DFT results

r²SCAN+D3(BJ) predicts that C6H5BrN2 (P-1) has a ΔEf of -0.1 eV atom⁻¹.
LDA+U gives Mg2Mn2S3Te (Cm) (spins up-up-down) a net magnetization of 0.4 μB per atom.
HSE12s predicts that H6LiMnTl2 (P-3m1) (2 GPa) has a net magnetization of 0.2 μB per atom.
DFT (r2SCAN) gives CdHg2MgTe4 (P3m1) a direction-averaged hole mass mh (harmonic mean) of 0.111 m₀.
DFT (LDA) gives LaN2OTa (Fmmm) (initial structure: C2/m) a theoretical lowest direct band-gap energy E_dir of 0.747 eV. As measured, LaN2OTa (alloy, Imma) has a band gap of 2.0 eV (optical measurement).
DFT (PBEsol) predicts that ScFeSi (Pnma) has a density of electronic states g(E) within roughly 0.4 eV on either side of the Fermi level of 0.981 states/eV per atom.
DFT (r2SCAN) gives TaTiAlMo5 (I4mm) an atomic volume of 16 Å3/atom.
hybrid DFT (HSE06) gives B2CU (R-3m) a net magnetization of 0.5 μB per atom.
DFT (PBEsol) predicts that Ba3ZrTi2O9 (Pmm2) (+2% biaxial strain in the (010) plane) (remark: doubtful) has a direction-averaged hole mass mh (harmonic mean) of 1.347 m₀.
HISS predicts that rock-salt GaTe (Fm-3m) (6 GPa) has a density of electronic states g(E) within roughly 0.2 eV on either side of the Fermi level of 0.327 states/eV per atom and an average vF of 13.47 10⁵ m/s.
WC predicts that Al2CoPt (P2_1) has a density of electronic states g(E) within roughly 0.2 eV on either side of the Fermi level of 0.685 states/eV per atom, a spin polarisation near the Fermi level of -16.84 % and a highest spin moment of any atom of 0.468 μB.
rVV10 predicts that C18H10Cl2O2Te2 (P2_1/c) has a direction-averaged hole mass mh (harmonic mean) of 2.418 m₀, a Voigt–Reuss–Hill shear modulus of 5.42 GPa, a VRH Young's modulus of 14.50 GPa and a polycrystalline Poisson's ratio ν (Hill average) of 0.338.
r²SCAN+D3(BJ) gives BrCN (Imm2) an atomic volume of 24 Å3/atom.
DFT (PBEsol) predicts that Ag2P2Se7 (C2/m) has a density of electronic states g(E) within roughly 0.4 eV on either side of the Fermi level of 0.700 states/eV per atom.
hybrid DFT (HSE06) gives Fe6SiC2F6 (P-31m) a theoretical VBM–CBM gap of 0.0 eV.
DFT (PBEsol) predicts that Ag2As2Cs3K (Pm) has a transverse acoustic velocity vT in polycrystalline form of 1.253 km/s and a θD^el of 129.3 K.
DFT (r2SCAN) predicts that Ni3Pd2Pt2 (Cmmm) (with the lattice vectors of Co2Pt2Ni3) has a net magnetization of 0.5 μB per atom.
hybrid DFT (HSE06) gives O3Sc2 (C2/m) a theoretical VBM–CBM gap of 5.5 eV. In experiments on O3Sc2 (Ia-3), the band gap is 6.0 eV (approximate).
DFT (PBEsol) gives CoFeSc2 (P4/mmm) a ρ of 5.840 g/cm^3, a mean nearest-neighbour (NN) spacing of 2.662 Å, an a of 3.074 Å, a c of 6.159 Å and a mean distance between the scandium site and the 8 closest atoms of 2.664 Å.
MACE-MPA-0 (machine-learned potential) gives LiY2RuO6 (P21/c) a softest optical mode frequency at q = 0 (negative if unstable) of 71.63 cm⁻¹.
MS-PBEl predicts that C14 Co2Ta (+2.4% (10-10) biaxial strain) has a density of electronic states g(E) within roughly 0.4 eV on either side of the Fermi level of 1.342 states/eV per atom.
DFT (r2SCAN) predicts that Rh4SnZn3 (I4/mmm) has an atomic volume of 14 Å3/atom.
DFT (r2SCAN) predicts that BiIn2PbZr12 (Fm-3) has a ρ of 7.932 g/cm^3, a mean nearest-neighbour (NN) spacing of 2.894 Å, an a of 11.34 Å and a mean distance between the lead site and the 12 closest atoms of 3.191 Å.
DFT (LDA) gives Ba4CuAuBi2 (P4/mmm) (remark: doubtful: the gap is so narrow that the bands may be inverted) an average electron effective mass of 0.12 m₀.